Calculated properties

gamma-indium(II) selenide (R3m), point defect Sn(In) (site 2 of 2), 1 out of 14
functional: PBE+D3(BJ)
lattice parameter a: 4.052 Å
unit cell dimension c: 24.92 Å
⟨d⟩ from the doped site to its 4 NNs: 2.785 Å
ΔV/V (per-atom volumes): 0.751 %

GaAl2As3 (P3m1), (11-20) slab, 10.0 Å thick film
functional: HSE06@PBE
CBM depth below vacuum: 4.24 eV

CsRbZrCl6 (F-43m)
functional: SCAN
remark: doubtful: it includes the strain energy of another functional's geometry
ΔE_mix vs. Fm-3m Rb2ZrCl6 and Fm-3m Cs2ZrCl6: 1.766 meV atom⁻¹

Zn3SeTe2 (P3m1), point defect Ga(Zn) (site 5 of 6), with 5.56% gallium
functional: DFT (r2SCAN)
lattice parameter a: 4.223 Å
unit cell dimension c: 20.86 Å
⟨d⟩ from the doped site to its 4 NNs: 2.730 Å
ΔV/V (per-atom volumes): 0.952 %

copper silver sulfide (Cmcm), (100) slab, 3.9 Å thick film
functional: DFT (PBEsol)
calculated min. direct gap: 2.469 eV
measured: bulk AgCuS (room-temperature orthorhombic (beta), Cmc21): band gap = 1.25 eV (powder, 300 K, diffuse reflectance)

PbSi3C4 (Pmm2), neutral point defect Cu(i), 32-atom host supercell, chemical potentials taken from the elemental phases
functional: DFT (PBE)
remark: doubtful: it includes the strain energy of another functional's geometry
E_f: 4.73 eV

FeB-type TiSi (Pnma), (010) surface, 9.1 Å film
functional: DFT (PBEsol)
work function: 3.96 eV

GeSb2Se4 (R3m), atomically thin sheet, 1 ML
functional: rev-vdW-DF2
remark: doubtful
CBM depth below vacuum: 5.75 eV

yttrium monochloride, point defect Te(Cl) in a sheet, 1 out of 18
functional: DFT (PBEsol)
lattice parameter a: 3.700 Å
thickness t measured between outermost atomic centres: 6.787 Å
⟨d⟩ from the doped site to its 3 NNs: 2.951 Å
relative variation of the area per atom: 2.171 %

K4Ta3NbS12 (R3m)
functional: PET-MAD-S 1.6 (machine-learned potential)
max. Γ phonon freq. (computed cell): 484.6 cm⁻¹

sanmartinite (zinc tungsten oxide), (001) slab, 5.0 Å thick film
functional: SevenNet-0 (machine-learned potential)
γ_surf: 0.69 J m⁻²

SnSiO4 (Cmmm), Bi substituting for Sn, 1 in 8
functional: DFT (PBEsol)
remark: doubtful
total spin moment per cell: 0.172 Bohr magnetons
largest atomic spin magnetic moment: 0.022 Bohr magnetons

Cu2Sb-type manganese aluminum germanide, (001) slab, 5.8 Å thick film
functional: DFT (PBEsol)
nearest-neighbor distance averaged over all atoms: 2.603 Å
film thickness t from the outermost nuclear positions: 3.666 Å
shortest interatomic contact: 2.573 Å

rock-salt BaS (Fm-3m)
functional: B3LYP
calculated largest gap near EF: 3.547 eV
calculated energy gap between occupied and unoccupied states: 3.547 eV
measured: band gap = 4.0 eV

NiMoP2 (P63/mmc), neutral P-on-Mo antisite, 32-atom cell
functional: PBE+rVV10L
N(E) within ~0.4 eV of EF: 0.385 states/eV per atom

K2GeAs2 (Ibam), neutral point defect V(As), 30-atom simulation cell
functional: DFT (PBE)
total spin moment per cell: 1 Bohr magnetons
largest atomic spin magnetic moment: 0.190 Bohr magnetons

TaRu (R-3m), (11-20) slab, 7.3 Å thick film
functional: DFT (PBEsol)
γ_surf: 2.61 J m⁻²

ordered Hg0.75Zn0.25Te (P-43m), point defect Sb(Te), 1 out of 16
functional: PET-MAD-S 1.6 (machine-learned potential)
ΔE_sub: 0.99 eV

ordered Zr0.5Ti0.5O2 (C2/m), (100) slab, 10.4 Å thick film
functional: DFT (PBE)
ionization potential: 6.07 eV

rock-salt CsCl (Fm-3m), neutral Cs vacancy, 32-atom cell
functional: DFT (PBEsol)
remark: doubtful: the moment doesn't fit the electron count, so bands are partly filled on this k-mesh
calculated largest gap near EF: 4.957 eV
calculated energy gap between occupied and unoccupied states: 0.000 eV
measured: undoped CsCl (CsCl type, Pm-3m): band gap = 8.3 eV (mostly low-temperature values)

ordered LiCl0.75Br0.25 (Cmmm), point defect Te(Br), 1 out of 4
functional: DFT (PBE)
ΔE_sub: 3.34 eV

InGaN2 (P3m1), (11-20) surface, 5.0 Å film
functional: DFT (PBEsol)
ionization potential: 5.34 eV

zirconium(III) bromide (P63/mcm), neutral point defect V(Zr), 24-atom simulation cell
functional: PBE+D3(BJ)
remark: doubtful: the average over energy may be far from the value at the Fermi level itself, and can even change the other way
N(E) within ~0.4 eV of EF: 0.025 states/eV per atom

γ-brass Au5Cd8
functional: DFT (LDA)
remark: doubtful: it includes the strain energy of another functional's geometry
formation enthalpy: -0.14 eV per atom